Computed values

Q: What does CAM-B3LYP give for In3Ga5P2As6 (R3m) (+1.6% biaxial strain in the (0001) plane, other dimensions held)?
A: The computed band gap is 2.74 eV.

Q: What does rVV10 give for VHfS3Se (P3m1)?
A: The magnetic moment is 0.17 μB/atom.

Task: estimate the GFN1-xTB (tight binding) result for PbGe7 (I-42m).
Answer: lowest optical phonon at the zone centre (negative if imaginary) 46.45 cm⁻¹

Task: estimate the evGW0@r2SCAN result for GaAl5PAs5 (P3m1) (biaxially strained by +2.4% in the (0001) plane).
Answer: computed band gap 2.05 eV

Q: What does DFT-PBEsol give for Cs2Rb2Mg3CdP4 (Fmm2) (remark: doubtful)?
A: The mean electronic relative permittivity is 7.005 and the long-wavelength refractive index (mean over directions) is 2.647.

Task: estimate the SevenNet-0 (machine-learned potential) result for Ag3SF (R3).
Answer: formation energy -0.42 eV/atom

Task: estimate the DFT-HSE06 result for Al4CS4 (Cmc21).
Answer: computed band gap 3.54 eV

Task: estimate the DFT-r2SCAN result for Si (elemental silicon) (P21/m).
Answer: lattice constant a 6.133 Å, lattice constant b 3.846 Å, lattice constant c 9.088 Å, density 2.252 g/cm³, mean distance to the nearest neighbour 2.334 Å and β of the conventional cell 105.0 °
In the lab, Si (diamond type, Fd-3m) shows a density of 2.33 g/cm³.

Task: estimate the DFT-PBEsol result for L12 ScRh3.
Answer: volume 14.5 Å³/atom
When it is measured, the volume is 14.81 Å³/atom (diffraction).

Q: What does DFT-PBEsol give for CaMgAg2 (C2/m)?
A: The computed band gap is 0.00 eV.

Q: What does SevenNet-l3i5 (machine-learned potential) give for LiBr2 (P-1)?
A: The volume is 29.1 Å³/atom.

Q: What does DFT-HSE06 give for TaRu5Si4 (P4/mmm) (-0.75% biaxial strain in the (110) plane) (remark: doubtful)?
A: The energy relative to the unstrained cell is 1.630 meV/atom.

Task: estimate the DFT (LDA) result for CsPbBiCl6 (P312) (remark: doubtful: it relaxed to a cell whose proportions differ from the given one's by over 8%).
Answer: elastic constant C33 8.76 GPa, elastic constant C44 5.82 GPa, Poisson's ratio (Hill average) 0.402, longitudinal speed of sound in a polycrystal 1.955 km/s, transverse speed of sound in a polycrystal 0.791 km/s and elastic Debye temperature 81.95 K

Task: estimate the PET-MAD-S 1.6 (machine-learned potential) result for Rb2Li2SeTe (P4mm).
Answer: elastic constant C44 10.45 GPa, Poisson's ratio (Hill average) 0.250, longitudinal speed of sound in a polycrystal 3.264 km/s, transverse speed of sound in a polycrystal 1.885 km/s and elastic Debye temperature 202.1 K

Task: estimate the DFT-PBEsol result for ordered Cd0.75Zn0.25Se (R3m) (pressure: 4 GPa).
Answer: lowest optical phonon at the zone centre (negative if imaginary) 20.23 cm⁻¹

Q: What does DFT-r2SCAN give for LiZnP (lithium zinc phosphide) (P4/nmm)?
A: The density is 3.593 g/cm³, the mean distance to the nearest neighbour is 2.485 Å, the lattice constant a is 3.897 Å, the lattice constant c is 6.286 Å and the mean distance from the Li site to its 13 nearest neighbours is 3.000 Å.

Task: estimate the optPBE-vdW result for Rb3LuCl6 (R-3) (remark: without LO-TO splitting).
Answer: highest zone-center phonon 270 cm-1

Task: estimate the PET-MAD-S 1.6 (machine-learned potential) result for LiMgPtP (F-43m).
Answer: formation energy -0.63 eV/atom

Task: estimate the DFT-PBEsol result for ZnCd2C3N6 (C2/m) (+2% biaxial strain in the (010) plane).
Answer: computed smallest direct gap 2.310 eV

Q: What does DFT-r2SCAN give for SrCu2O2 (I41/amd) (+1% uniaxial strain parallel to [001])?
A: The mean transverse strain is -0.489 %.

Q: What does EAM (force field) give for Zr2AuAl3 (R-3m)?
A: The elastic constant C44 is 25.71 GPa, the Poisson's ratio (Hill average) is 0.392, the longitudinal speed of sound in a polycrystal is 4.712 km/s, the transverse speed of sound in a polycrystal is 1.988 km/s and the elastic Debye temperature is 251.1 K.

Task: estimate the r2SCAN+D3(BJ) result for AsSe2S3F (P1) (remark: doubtful).
Answer: electron effective mass 0.73 m_e

Q: What does DFT-HSE06 give for AgFeI4 (I-4) (remark: not the ground state)?
A: The computed band gap is 1.83 eV.

Task: estimate the SevenNet-0 (machine-learned potential) result for La2AsTe (R3m).
Answer: formation energy -1.62 eV/atom